Computed values

| compound | symmetry | system | method | result | experiment |
|---|---|---|---|---|---|
| Bi2O2Se | I4/mmm, no. 139 | - | r²SCAN | calculated direct band gap 1.906 eV | - |
| Rb2PtS2 | Immm, no. 71 | - | mBJ | calculated band gap E_g 2.0 eV | - |
| KLaS2 | R-3m, no. 166 | at 1.5 GPa | GGA-PBEsol | wavenumber of the lowest-lying optical phonon at the Brillouin zone centre (negative if imaginary) 104.8 cm-1; mean κ_lat (T = 300 K) 4.733 W m⁻¹ K⁻¹; in-plane (⊥ c) lattice thermal conductivity at 300 K 5.721 W m⁻¹ K⁻¹; c-axis lattice thermal conductivity at 300 K 2.756 W m⁻¹ K⁻¹; Tr(κ_L)/3 at 300 K with zero isotopic mass variance 4.760 W m⁻¹ K⁻¹ | - |
| ordered Cd0.5Zn0.5Se | P-4m2, no. 115 | - | WC | calculated direct band gap 0.684 eV | Cd0.5Zn0.5Se (alloy, F-43m): band gap = 2.1 eV (experimental value quoted from Adachi's 2009 compilation) |
| hexagonal TiB2 | - | - | GGA-PBE | mean atomic volume 9 Å³ per atom | volume = 8.59 Å³/atom (diffraction) |
| wurtzite BP | - | (11-20)-plane biaxial strain: -3.6%, cell clamped out of plane | rSCAN | calculated band gap E_g 0.5 eV | unstrained BP (F-43m): band gap = 2.0 eV (298 K) |
| MgO | - | biaxial ε_∥ = -1.2%, (111) plane | HSE | calculated direct band gap 6.597 eV | unstrained MgO (NaCl type, Fm-3m): band gap = 8.0 eV |
| ordered Cd0.25Zn0.75S | Cm, no. 8 | - | WC | mean atomic volume 21 Å³ per atom | - |
| NaCl-type CaS | - | uniaxial [001] strain of -1% | PBE+D4 | mean atomic volume 23 Å³ per atom | unstrained CaS (Fm-3m): volume = 23.03 Å³/atom (diffraction) |
| rock-salt SrSe | Fm-3m, no. 225 | - | B3PW91 | calculated direct band gap 4.326 eV | smallest direct gap = 4.47 eV (single crystal, optical spectra) |
| InBPSb | R3m, no. 160 | biaxial ε_∥ = +3%, (0001) plane | HSE06@PBE | calculated direct band gap 0.980 eV | - |
| VNb | Pm-3m, no. 221 | - | GGA-PBE | compression modulus 172 GPa | VNb (alloy, Im-3m): bulk modulus = 153.8 GPa (from elastic constants measured by in-situ neutron diffraction) |
| AlB2P2As | I-4m2, no. 119 | uniaxial [001] strain of +1.5% | HSE06@PBE | calculated band gap E_g 1.2 eV | - |
| TiNi | P4/nmm, no. 129 | - | GGA-PBEsol | D(E) averaged from about 0.2 eV below to about 0.2 eV above E_F 1.188 states/eV per atom; Fermi velocity averaged over the Fermi surface 2.274 10⁵ m/s; intraband plasma frequency ω_p (isotropic average) 3.950 eV; intraband plasma energy for polarisation parallel to the basal plane 4.221 eV; free-carrier plasma energy in the c direction 3.342 eV; product of resistivity and electron mean free path, averaged over directions 9.203 10⁻¹⁶ Ω m² | - |
| B2PN | Pmc2_1, no. 26 | - | GFN1-xTB (tight binding) | E_mix (ref. BN and BP, both P63mc) 373.1 meV atom⁻¹ | - |
| InBN2 | P-4m2 | -0.5% biaxial strain in the (110) plane | GGA-PBEsol | ε_⊥ (normal to the (110) plane) 0.518 % | - |
| Si2N2O | Cmc2_1, no. 36 | at 6 GPa | LDA | mean atomic volume 11 Å³ per atom | Si2N2O (Cmc21) at ambient pressure: volume = 11.81 Å³/atom (diffraction) |
| ScInGaN3 | P3m1 | - | PET-OMAD-S (machine-learned potential) | elastic stiffness c44 87.17 GPa; Poisson's ratio ν_H in the Hill approximation 0.293; longitudinal wave speed c_L in a polycrystal 6.842 km s⁻¹; S-wave velocity of the polycrystalline material 3.703 km s⁻¹; Debye temperature (elastic) 552.5 K | - |
| AgAu3 | P-3m1, no. 164 | - | AM05 | D(E) averaged from about 0.2 eV below to about 0.2 eV above E_F 0.272 states/eV per atom; Fermi velocity averaged over the Fermi surface 13.05 10⁵ m/s | - |
| Ga3AlAs4 | I-42m | - | GGA-PBEsol | mean atomic volume 23 Å³ per atom | - |
| ScAlN2 | R-3m | -1.6% biaxial strain in the (0001) plane | GLLB-SC | calculated direct band gap 3.953 eV | - |
| half-Heusler TiNiGe | F-43m, no. 216 | at 3 GPa | GGA-PBEsol | mean atomic volume 14 Å³ per atom | - |
| Ta3TiC4 | P4/mmm, no. 123 | - | GGA-PBE | D(E) averaged from about 0.2 eV below to about 0.2 eV above E_F 0.334 states/eV per atom | - |
| spinel Mg2SiO4 | - | biaxial ε_∥ = -1.6%, (001) plane | PET-MAD-S 1.6 (machine-learned potential) | mean κ_lat (T = 300 K) 36.49 W m⁻¹ K⁻¹; in-plane (⊥ c) lattice thermal conductivity at 300 K 38.04 W m⁻¹ K⁻¹; c-axis lattice thermal conductivity at 300 K 33.38 W m⁻¹ K⁻¹; Tr(κ_L)/3 at 300 K with zero isotopic mass variance 37.66 W m⁻¹ K⁻¹ | unstrained Mg2SiO4 (forsterite, Pnma): thermal conductivity = 3.3 W/(m K) (ceramic), thermal conductivity = 3 W/(m K) (ceramic, approximate typical value), thermal conductivity = 5.12 W/(m K) |
| ordered W0.5Mo0.5Si2 | P4/mmm, no. 123 | - | GGA-PBE | D(E) averaged from about 0.2 eV below to about 0.2 eV above E_F 0.091 states/eV per atom | - |
| Pt7Sb | Fm-3m | - | GGA-PBEsol | D(E) averaged from about 0.2 eV below to about 0.2 eV above E_F 1.089 states/eV per atom | - |
| Sc3BPb | Pm-3m, no. 221 | - | r²SCAN | mean atomic volume 21 Å³ per atom | volume = 19.75 Å³/atom (diffraction) |
| fluorite-type LaH2 | Fm-3m, no. 225 | biaxial ε_∥ = -1.5%, (001) plane | r²SCAN | resistivity–mean free path product in the basal plane 16.80 10⁻¹⁶ Ω m²; c-axis resistivity–mean free path product 17.86 10⁻¹⁶ Ω m²; strain energy E_s 2.024 meV atom⁻¹; mean biaxial stress (tension positive) -1.421 GPa | - |
| Ta2RuN3 | P-62m, no. 189 | - | GGA-PBEsol | compression modulus 335 GPa | - |
| bcc Na | - | biaxial ε_∥ = +1%, (110) plane | PET-MAD-S 1.6 (machine-learned potential) | mean atomic volume 38 Å³ per atom | unstrained Na (Im-3m): volume = 37.98 Å³/atom (78 K, diffraction) |
| Ti2Cd | I4/mmm, no. 139 | - | LAK | calculated band gap E_g 0.0 eV | - |
| YSi2 | R-3m, no. 166 | - | GGA-PBE | D(E) averaged from about 0.2 eV below to about 0.2 eV above E_F 0.438 states/eV per atom; Fermi velocity averaged over the Fermi surface 5.484 10⁵ m/s | - |